Calculated properties

Formula & Symmetry & Case & Theory & Result & experiment \\
\hline
Sn$_2$PbBrF$_5$ & P4mm & - & r²SCAN+rVV10 & calculated density 6.61 g/cm³; E$_{hull}$ (compound itself excluded from the hull) 24 meV atom⁻¹; atomization energy per atom 4.00 eV atom⁻¹ & - \\
δ-strontium metasilicate & - & - & diffusion Monte Carlo on cohesion (with LDA's fixed nodes, against r²SCAN) & DMC correction to the cohesive energy -0.03 eV atom⁻¹ & - \\
Mn$_3$LiO$_6$ & C2/m & - & r²SCAN+U & calculated density 4.15 g/cm³; E$_{hull}$ (compound itself excluded from the hull) 41 meV atom⁻¹ & - \\
NiNbB$_2$ & Pnma & without spin polarization & DFT-r2SCAN & calculated density 7.52 g/cm³; atomization energy per atom 6.54 eV atom⁻¹; total DOS at the Fermi energy 0.23 per eV per atom & - \\
GaAlO3 & R-3 & - & an optimally tuned hybrid (PBE-based, with a spin-orbit correction) & min. direct gap minus E$_g$ (optimally tuned hybrid DFT) 0.12 eV & - \\
Cr$_2$Co$_3$F$_{15}$ & Pnma & - & r²SCAN+U & mean atomic volume 12.1 Å³/atom & - \\
LiBa2Rh & Fm-3m & - & r²SCANh & calculated density 5.30 g/cm³ & - \\
ordered Ba$_{0.5}$Ca$_{0.5}$CO$_3$ & P6$_3$/m & - & DFT-r2SCAN & calculated density 3.46 g/cm³; E$_{hull}$ (compound itself excluded from the hull) 19 meV atom⁻¹; atomization energy per atom 6.06 eV atom⁻¹ & Ba0.5Ca0.5CO3 (alstonite): density = 3.707 g/cm³ (natural, contains 4.25 wt% SrO, pycnometer) \\
IrBaP & P2$_1$3 & - & DFT-PBE & theoretical bandgap 0.00 eV & - \\
SnNaTeI & P4/nmm & - & r²SCAN+rVV10 & E$_{form}$ -0.86 eV atom⁻¹ & - \\
CsCuVF6 & C2/c & - & r²SCAN+U & calculated density 4.27 g/cm³; E$_{hull}$ (compound itself excluded from the hull) -15 meV atom⁻¹ & - \\
ScMgRhPb & F-43m & - & DFT-r2SCAN & mean atomic volume 18.5 Å³/atom & - \\
Hg$_3$NaO$_3$I & R$\bar{3}$ & - & r²SCAN+rVV10 & mean atomic volume 22.0 Å³/atom & - \\
Li$_2$PS$_3$ & P$\bar{3}$1m & - & DFT-HSE06 & theoretical bandgap 3.61 eV & Li2PS3 (trigonal P321): band gap = 3.74 eV (powder, diffuse reflectance spectroscopy) \\
NaAgC2 & P-6m2 & - & DFT-r2SCAN & mean atomic volume 21.8 Å³/atom & - \\
Rh$_2$Ba$_7$O$_{11}$ & I4/mmm & pH: 7 & a Pourbaix diagram (r²SCAN, with tabulated energies of ions and oxides) & ΔG$_{pbx}$ (pH 7, 1.23 V) 0.73 eV atom⁻¹; proportion of atoms other than O and H forming aqueous or gaseous species at 1.23 V and pH 7 78 %; volume of O-bearing solid corrosion products normalized to the volume of material consumed (pH 7, 1.23 V) 0.2 & - \\
Pt$_5$Sc$_2$Pa$_2$Lu & P2$_1$/m & - & DFT-r2SCAN & E$_{form}$ -1.24 eV atom⁻¹ & - \\
Na2H2S3O10F2 & P21212 & - & r²SCAN+rVV10 & calculated density 2.24 g/cm³; E$_{hull}$ (compound itself excluded from the hull) 24 meV atom⁻¹; atomization energy per atom 4.10 eV atom⁻¹ & - \\
Cs2Rb3Li2F7 & I4/mmm & - & DFT-HSE06 & theoretical minimum direct energy gap 7.81 eV & - \\
CuFeCl6 & P2/m & - & r²SCAN+U & largest atomic magnetic moment 4.05 Bohr magnetons; μ_0M_s 0.00 T; E(lowest non-FM order) − E(FM) -4 meV per magnetic atom & - \\
Ga$_2$Ba$_3$O$_5$Cl$_2$ & I4/mmm & - & r²SCAN+rVV10 & O-p weight at the VB edge 95 % & - \\
Hg$_2$MnMg & Fm$\bar{3}$m & - & DFT-r2SCAN & E$_{form}$ -0.09 eV atom⁻¹ & - \\
FeTaO4 & P2/c & - & r²SCAN+U & largest atomic magnetic moment 4.00 Bohr magnetons; μ_0M_s 0.00 T; E(lowest non-FM order) − E(FM) -23 meV per magnetic atom & FeTaO4 (P42/mnm): ordered moment = 2.96 μB (for Fe, 77 K) \\
HfCr$_3$MgN$_5$ & P2$_1$/m & - & DFT-r2SCAN & largest atomic magnetic moment 2.37 Bohr magnetons; μ_0M_s 0.00 T; E(lowest non-FM order) − E(FM) -201 meV per magnetic atom & - \\
potassium borohydride (KBH$_4$) & P6$_3$mc & - & DFT-PBE & net magnetic moment μ 0.00 Bohr magnetons per atom & - \\
U2Pt2Sn & P42/mnm & no spin & DFT-r2SCAN & calculated density 15.77 g/cm³; atomization energy per atom 5.70 eV atom⁻¹; total DOS at the Fermi energy 1.651 per eV per atom & - \\
AuBS$_2$ & Ibam & - & HSEsol & theoretical bandgap 0.28 eV & - \\
wurtzite-derived Mg$_2$SbN$_3$ & - & - & DFT-HSE06 & mean atomic volume 13.4 Å³/atom & - \\
Co$_4$SiP$_3$ & Pm & - & DFT-r2SCAN & K$_0$ 209 GPa & - \\
Na2Ca3V2F12 & C2/m & - & r²SCAN+U & mean atomic volume 13.7 Å³/atom & - \\
iron oxybromide (FeOBr) & Pca2$_1$ & - & r²SCAN+rVV10 & largest atomic magnetic moment 3.53 Bohr magnetons; μ_0M_s 0.00 T; E(lowest non-FM order) − E(FM) -294 meV per magnetic atom & - \\
InIrSb & F$\bar{4}$3m & - & DFT-r2SCAN & shear elastic modulus 32 GPa; E-modulus 89 GPa & - \\